DFT results

RuIr2Co2 in I4/mmm by MACE-MPA-0 (machine-learned potential) -> energy of formation 0.0 eV per atom
tetragonal Fe₂CoNi in #123, biaxially strained by +0.5% in the (001) plane by LDA -> net moment 1.9 μB per atom
beta1-Ni₃Si, under an applied pressure of 10 GPa by revPBE -> volume 10 Å³ per atom
monoclinic SnGeS₄ in #10 by GW (G0W0@PBE) -> theoretical smallest direct gap 1.671 eV
tetragonal SnO₂ in #137, under an applied pressure of 2 GPa by PBE -> volume 12 Å³ per atom [experimental value: SnO2 (P42/mnm) at ambient pressure: volume = 11.97 Å³/atom (diffraction)]
rhombohedral TaNbMo₃ in #160, uniaxial [11̄00] strain of +3.6% by PET-OMat-S (machine-learned potential) -> volume 17 Å³ per atom
rhombohedral Be₃MnAu₃Cd in #146 by PBE -> density of states within about 0.4 eV of the Fermi level 0.342 states/eV per atom, largest spin moment on one atom 3.572 μB
tetragonal Ba₃Zr₂TiO₉ in #123 by HSE06 -> theoretical smallest direct gap 3.456 eV